Task: estimate the DFT-PBEsol result for a (010) slab of ordered W0.5Mo0.5Si2 (space group Cmmm) (film thickness 11.8 Å).
Answer: work function 4.4 eV

Q: What does DFT-PBEsol give for Mo at the Nb position (site 2 of 2) in Nb3HfC4 (space group R-3m) (1-in-12 replacement)?
A: The energy of substitution is 1.4 eV.

Q: What does PBE+D3(BJ) give for a sheet of ZrTiN2I2 (space group Pmm2) (2 layers)?
A: The average nearest-neighbor distance is 2.338 Å, the thickness excluding van der Waals radii is 15.21 Å and the average layer spacing d_avg is 9.146 Å.

Task: estimate the rev-vdW-DF2 result for Zn at the Sb position in Ge2SbGaTe5 (space group P3m1) (1-in-4 replacement).
Answer: lattice parameter a 4.171 Å, lattice constant c 16.76 Å, average distance from the impurity site to the 6 nearest atoms 3.017 Å and volume change per atom -1.141 %

Q: What does DFT (LDA) give for a (010) slab of Al6As4SbP (space group Cm) (film thickness 18.4 Å)?
A: The calculated lowest direct bandgap is 1.212 eV.

Q: What does rev-vdW-DF2 give for Se at the S position (site 2 of 6) in SnZrHfS6 (space group P3m1) (1-in-24 replacement)?
A: The calculated maximum gap around the Fermi energy is 0.789 eV and the calculated energy separation between the highest filled and lowest empty states is 0.789 eV.

Task: estimate the PBE+D3(BJ) result for a freestanding sheet of Ga3P3H2 (space group R3m) (2-layer-thick film).
Answer: cleavage energy E_cl 0.4 J/m2

Task: estimate the MACE-MPA-0 (machine-learned potential) result for ordered ScAl0.5In0.5O3 (space group R3).
Answer: formation enthalpy -3.0 eV per atom

Task: estimate the DFT (LDA) result for a (010) slab of SnSi5 (space group Imm2) (film thickness: 17.8 Å, termination: H).
Answer: calculated band gap 0.4 eV

Q: What does HSE03 give for a (11-20) slab of magnesium tin nitride (space group P3m1) (film thickness 8.6 Å)?
A: The conduction band minimum below the vacuum level is 4.7 eV.

Task: estimate the DFT-PBE result for the (100) surface of NbWSi4 (space group C2/m) (8.0 Å film) (remark: doubtful: it includes the strain energy of another functional's geometry).
Answer: surface energy 2.1 J/m2

Task: estimate the rev-vdW-DF2 result for a neutral W vacancy defect (next to 3 S and 3 Se) in ordered WSSe0.5Te0.5 (space group P3m1) (24-atom supercell) (remark: doubtful).
Answer: net μ_spin per cell 0.421 μB and max. atomic spin moment m_s 0.056 μB

Task: estimate the DFT-PBEsol result for a (100) slab of Pb4AuRh (space group I422) (film thickness 7.1 Å).
Answer: N(E) within ~0.2 eV of E_F 0.545 states/eV per atom

Task: estimate the HSE06@PBE result for a (001) slab of zincospiroffite (Zn2Te3O8) (film thickness 11.5 Å).
Answer: conduction band minimum below the vacuum level 2.2 eV

Q: What does MACE-MPA-0 (machine-learned potential) give for a (100) slab of SnSi2Ge3 (space group I-4m2) (film thickness: 8.1 Å, termination: H)?
A: The surface energy referenced to the bulk and molecular H2 is 0.194 J/m2.

Task: estimate the DFT-PBEsol result for potassium tellurite (space group P-3).
Answer: formation enthalpy -1.6 eV per atom

Q: What does PET-MAD-S 1.6 (machine-learned potential) give for a (11-20) slab of CuPt-ordered GaAs0.5Sb0.5 (film thickness 4.2 Å)?
A: The surface energy is 0.5 J/m2.

Task: estimate the DFT-PBE result for a (001) slab of galena (lead sulfide) (space group Fm-3m) (film thickness 17.7 Å).
Answer: ionisation energy 4.5 eV
Measurements on PbS (Fm-3m) find an ionisation energy of 5 eV (photoemission threshold).

Task: estimate the DFT-HSE06 result for neutral antisite P on the In sublattice in zinc-blende indium phosphide (32-atom supercell).
Answer: calculated maximum gap around the Fermi energy 0.775 eV and calculated energy separation between the highest filled and lowest empty states 0.775 eV
In experiments on undoped InP (cubic (-43m), F-43m), the band gap is 1.35 eV.

Q: What does PBE+D3(BJ) give for a neutral Nb vacancy in NbS2 (space group P63/mmc) (24-atom cell, S-rich)?
A: The defect formation enthalpy ΔH_f is 2.3 eV.

Q: What does RPBE give for the (100) surface of rutile TiO2 (space group P42/mnm) (4.6 Å film)?
A: The ionisation energy is 7.8 eV.
Experiment gives TiO2 (P42/mnm) an ionisation energy of 8.2 eV ((110) face).

Q: What does DFT-r2SCAN give for a neutral Ru vacancy defect in NiRu (space group R-3m) (Ru-rich case, periodic cell with 32 atoms)?
A: The defect formation enthalpy ΔH_f is 1.5 eV.

Task: estimate the DFT-PBEsol result for a (100) slab of TaWSi4 (space group Cmmm) (film thickness 4.6 Å) (remark: doubtful: it includes the strain energy of another functional's geometry).
Answer: surface energy 2.4 J/m2

Q: What does DFT-PBEsol give for a neutral Si vacancy defect (next to 4 Ni) in Ni3CoSi8 (space group Cmmm) (24-atom simulation cell, with respect to the elemental phases)?
A: The defect formation enthalpy ΔH_f is 1.6 eV.